Computed values

BLYP run on Pt2Ni (Cmcm) finished: density of states within about 0.2 eV of the Fermi level = 1.480 states/eV per atom, spin polarisation near the Fermi level = -46.99 %, largest spin moment on one atom = 0.734 μB
DFT (PBEsol) run on ScInAl2N4 (Cmmm) (remark: without LO-TO splitting) finished: top optical phonon = 727 cm⁻¹
r2SCAN+rVV10 run on Tl4SSe (C2/m), -0.8% biaxial strain in the (010) plane finished: lattice constant a = 13.55 Å, lattice constant b = 4.344 Å, lattice constant c = 7.413 Å, density = 8.441 g/cm³, mean distance to the nearest neighbour = 2.930 Å, shortest distance from S to its first shell of neighbours = 2.892 Å
DFT (PBEsol) run on CsKTeF6 (P312) finished: energy of formation = -2.50 eV per atom
DFT (PBEsol) run on NaMoTl2F6 (Fm-3m) finished: volume = 15.8 Å³ per atom [lab value: volume = 16.17 Å³/atom (diffraction)]
DFT (PBEsol) run on palladium monotelluride (PdTe) (Fm-3m), (001)-plane biaxial strain: +1% finished: lowest optical phonon at the zone centre (negative if imaginary) = 132.8 cm⁻¹
r2SCAN+D3(BJ) run on C4H3F2N (Pbca), pressure: 3 GPa finished: hole mass (harmonic mean over directions) = 1.783 m_e
DFT (PBEsol) run on LaNiO2 (R-3m) finished: net moment = 0.25 μB per atom
r2SCAN meta-GGA run on Nb3Mn2Ag (P4/mmm) finished: lowest optical phonon at the zone centre (negative if imaginary) = 75.80 cm⁻¹
DFT (PBEsol) run on MgZn2O3 (I-4m2) finished: lowest optical phonon at the zone centre (negative if imaginary) = 116.4 cm⁻¹, mean electronic relative permittivity = 4.198, long-wavelength refractive index (mean over directions) = 2.049
r2SCAN meta-GGA run on BaPb2Te3 (P-3m1) finished: mean electron mass = 0.27 electron masses
EV93 run on D019 MoIr3, (0001)-plane biaxial strain: -0.5% (remark: doubtful: the average over energy may be far from the value at the Fermi level itself, and can even change the other way) finished: density of states within about 0.2 eV of the Fermi level = 0.601 states/eV per atom
HSE06 hybrid DFT run on BaLaNO (Pca21) finished: volume = 23.5 Å³ per atom
r2SCAN meta-GGA run on NiPtSi4 (P21212) finished: bulk modulus = 153 GPa
GFN1-xTB (tight binding) run on Ti4O5 (I4/m), +2% biaxial strain in the (001) plane finished: density of states within about 0.2 eV of the Fermi level = 2.296 states/eV per atom, energy relative to the unstrained cell = 2.663 meV/atom, mean in-plane stress, positive in tension = 1.548 GPa
PET-OMat-S (machine-learned potential) run on Co2AuCuSn4 (P-3m1) finished: elastic constant C44 = 49.64 GPa, Poisson's ratio (Hill average) = 0.330, longitudinal speed of sound in a polycrystal = 3.943 km/s, transverse speed of sound in a polycrystal = 1.987 km/s, elastic Debye temperature = 248.7 K